DFT results

- trigonal PdHfS4 (P-3m1): HSE calculated bandgap energy 1.2 eV
- tetragonal TlCuO (I-4m2): DD-r2SCANH with spin-orbit coupling calculated bandgap energy 1.2 eV
- cubic Cs3KF4 (Pm-3m): HSE calculated bandgap energy 7.0 eV
- spinel zinc rhodium oxide: HSE calculated bandgap energy 2.9 eV; vs observed: optical gap 2.1 eV (absorption onset, p-type)
- rhombohedral CaTi(BO3)2 (R-3): DD-r2SCANH calculated bandgap energy 6.1 eV
- orthorhombic BeUO4 (Cmcm): HSE calculated bandgap energy 3.8 eV
- Rb2PtI6 (Fm-3m): r2SCAN+rVV10 calculated bandgap energy 0.5 eV; vs observed: band gap 1.33 eV (powder)
- cubic strontium metasilicate (Pm-3m): r²SCAN calculated bandgap energy 3.8 eV
- NaBaSb (P-62m): HSE calculated bandgap energy 1.4 eV
- Li3LuBr6 (C2): HSE calculated bandgap energy 5.7 eV
- monoclinic potassium nitrite (P21/c): HSE calculated bandgap energy 4.5 eV
- orthorhombic HoPt (Pnma): r²SCAN (remark: 4f levels left out) calculated bandgap energy 0.0 eV
- cubic Ni5S8 (F-43m): GGA-PBE calculated bandgap energy 0.0 eV
- K8(O2)(PO4)2 (C2/m): HSE calculated bandgap energy 4.3 eV
- monoclinic KTlO (C2/m): r2SCAN+rVV10 calculated bandgap energy 1.4 eV
- KYS2 (R-3m): evGW0 calculated bandgap energy 4.3 eV; vs observed: KYS2 (R-3m): band gap 4.01 eV (doped, band edge in photoluminescence excitation)
- ZrBrCl (P-3m1): HSE06+D3 calculated bandgap energy 1.2 eV
- cubic boron nitride (F-43m): r2SCAN+rVV10 calculated bandgap energy 5.0 eV; vs observed: band gap 6.0 eV (cubic, uncertainty 0.5 eV, X-ray emission spectra)
- rhombohedral Pd2GaAl (R-3): r²SCAN calculated bandgap energy 0.0 eV
- NaCl-type thallium iodide: HSE calculated bandgap energy 2.8 eV; vs observed: TlI (Cmcm): band gap 2.8 eV
- BaNi2Zn (R-3m): r²SCAN calculated bandgap energy 0.0 eV
- hexagonal tungsten trioxide (P63cm): HSE calculated bandgap energy 3.2 eV; vs observed: WO3 (P21/c): band gap 2.7 eV (n-type)
- monoclinic ScInF6 (P2/c): r2SCAN+rVV10 calculated bandgap energy 6.4 eV
- tetragonal KNiSn3 (I4mm): r2SCAN+rVV10 calculated bandgap energy 0.0 eV